First-principles data

Q: What does SOGGA give for InGa5P2Sb4 [P3m1] (+0.75% biaxial strain in the (0001) plane)?
A: The atomic volume is 26.5 Å³/atom.

Q: What does DFT (PBEsol) give for orthorhombic V6CrOsRu4 [Immm]?
A: The atomic volume is 12.9 Å³/atom.

Task: estimate the PET-OMAD-S (machine-learned potential) result for rhombohedral ordered Sn0.2Ge0.8S0.6Te0.4 [R3m] (+0.8% biaxial strain in the (0001) plane).
Answer: atomic volume 23.0 Å³/atom

Q: What does DFT (PBEsol) give for Hf3C2 [P-3m1]?
A: The atomic volume is 14.6 Å³/atom.

Task: estimate the SevenNet-l3i5 (machine-learned potential) result for orthorhombic B4NP2As [Pmm2] (remark: doubtful: it relaxed to a cell whose proportions differ from the given one's by over 8%).
Answer: atomic volume 10.6 Å³/atom

Task: estimate the DFT (r2SCAN) result for double perovskite strontium copper tungstate.
Answer: atomic volume 12.5 Å³/atom
In the lab, it shows a volume of 12.32 Å³/atom (diffraction).

Q: What does PET-OMat-S (machine-learned potential) give for tetragonal Zr4W [I4/m]?
A: The atomic volume is 21.6 Å³/atom.

Task: estimate the HSEsol result for orthorhombic TiCoNiCu [Pmmm].
Answer: atomic volume 11.2 Å³/atom

Q: What does vdW-DF3-opt1 give for hexagonal MoPd3 [P6_3/mmc]?
A: The atomic volume is 14.8 Å³/atom.

Task: estimate the rVV10 result for orthorhombic C5H3Br2N [Fmm2].
Answer: atomic volume 14.1 Å³/atom

Q: What does r2SCAN+rVV10 give for C14H14N4O6 [P-1] (at 6 GPa)?
A: The atomic volume is 7.3 Å³/atom.
In experiments on C14H14N4O6 (P-1) at ambient pressure, the volume is 9.58 Å³/atom (150 K, diffraction).

Q: What does DFT (PBEsol) give for hexagonal CdAg3 [P6_3/mmc] (-0.75% biaxial strain in the (0001) plane)?
A: The atomic volume is 17.2 Å³/atom.